Calculated properties

According to r2SCAN meta-GGA, AlCa [Pm-3m, #221] has a width of the spectral range with hyperbolic behavior of 0.00 eV and a minimum ħω_p over polarizations of 5.98 eV.
At the PBEsol, of the electrons alone, at long wavelengths level, Sc3ErO6 [Cc, #9] shows a refractive index of 2.122 and a refractive index anisotropy (Δn) of 0.007.
According to r2SCAN meta-GGA, Bi5CsTe8 [C2/m, #12] has an ε_∞ of 15.71.
At the r2SCAN+rVV10 level, SnHg2Br6 [C2/m, #12] shows a density ρ of 5.77 g cm⁻³, an energy above the convex hull of competing phases of 51 meV per atom and an E_coh per atom of 2.13 eV/atom.
According to optB86b-vdW, Al3PS3 [Cm, #8] has a density ρ of 2.32 g cm⁻³ and an energy above the convex hull of competing phases of 44 meV per atom.
At the r2SCAN meta-GGA level, OsAsP [P2/m, #10] shows a lattice thermal conductivity along the most conductive direction at room temperature (BTE, r2SCAN) of 32.37 W/m-K, a phonon mean free path at 50% cumulative lattice thermal conductivity at room temperature (BTE, r2SCAN) of 112.4 nm, an isotope-pure κ_ph at room temperature, averaged over directions (BTE, r2SCAN) of 28.69 W/m-K and a four-phonon scattering fraction for heat-carrying modes at room temperature from the Boltzmann transport equation with r2SCAN of 2 %.
According to r2SCAN+rVV10, ZnMg2Cl6 [P-31m, #162] has a density ρ of 2.78 g cm⁻³, an energy above the convex hull of competing phases of 9 meV per atom and an E_coh per atom of 3.42 eV/atom.
At the r2SCAN meta-GGA level, Al2Ir3Ac [P6/mmm, #191] shows a magnetic moment of 0.0 μB/atom.
According to r2SCAN meta-GGA, AgBaGe [P-6m2, #187] has a magnetic moment of 0.0 μB/atom.
According to r2SCAN+rVV10, CdPbI4 [C2/m, #12] has an E_form of -0.7 eV/atom.
At the DFT (PBE) level, Rh5Ra2B4 [Fmmm, #69] shows a calculated band-gap energy of 0.0 eV.
According to r2SCAN meta-GGA, AlSiCN [P3m1, #156] has a density ρ of 3.24 g cm⁻³ and an E_coh per atom of 6.10 eV/atom.
According to r2SCAN meta-GGA, zircon-type yttrium arsenate has an ε_∞ of 3.34, a min. optical phonon freq. (Γ point) of 92 cm^-1, a highest Γ-point phonon frequency including LO–TO splitting of 936 cm^-1 and a mean polar phonon frequency of 259 cm^-1.
According to a fit to the RPA's screening (on r2SCAN's bands), InSCl [Pmmn, #59] has an inverse screening radius of 1.26 Å⁻¹.
According to r2SCAN+rVV10, RbScS2O8 [C2/m, #12] has a mean atomic volume of 15 Å^3/atom.
At the r2SCAN meta-GGA level, Ir2Lu2Te [R-3m, #166] shows a magnetic moment of 0.0 μB/atom.
According to r2SCAN+rVV10, Mn(OH)Br [P63mc] has a magnetic moment of 0.0 μB/atom.
At the r2SCAN+rVV10 level, zirconium trichloride [P63/mcm, #193] shows a min. optical phonon freq. (Γ point) of -362 cm^-1 and a maximum phonon frequency ω_max at the Gamma point (no NAC) of 324 cm^-1.
According to r2SCAN, of the electrons alone, at long wavelengths, BiAcSb2O8 [C2, #5] has a refractive index of 2.093 and a refractive index anisotropy (Δn) of 0.075.
At the r2SCAN meta-GGA level, Ga2ErCa3 [P21/m, #11] (remark: 4f moments left out) shows a magnetic moment of 0.0 μB/atom.
At the r2SCAN meta-GGA level, Pb3Li8 [R-3m, #166] shows a current spin polarization P (majority minus minority) of 0.0 %, a minimum plasma frequency over all directions of 2.66 eV, a maximum directional plasma frequency ω_p,max of 4.48 eV, a product of bulk resistivity and electron mean free path of 25.1 10⁻¹⁶ Ω m², a best-axis resistivity scaling figure of merit ρ_0 × λ of 19.9 10⁻¹⁶ Ω m² and a resistivity–mean free path product along the least favorable axis of 51.9 10⁻¹⁶ Ω m².
At the HSE06 hybrid DFT level, BiTeCl [P63mc] shows a calculated band-gap energy of 1.8 eV. In the lab, it shows a band gap of 0.7 eV (polar hexagonal layered, optical spectroscopy).
At the r2SCAN meta-GGA level, CsPaB2O6 [Pmn21] shows a density ρ of 4.65 g cm⁻³, an energy above the convex hull of competing phases of 7 meV per atom and an E_coh per atom of 6.65 eV/atom.
According to r2SCAN+D4, TiHfSe2S4 [Pm, #6] has a density ρ of 5.15 g cm⁻³ and an energy above the convex hull of competing phases of 57 meV per atom.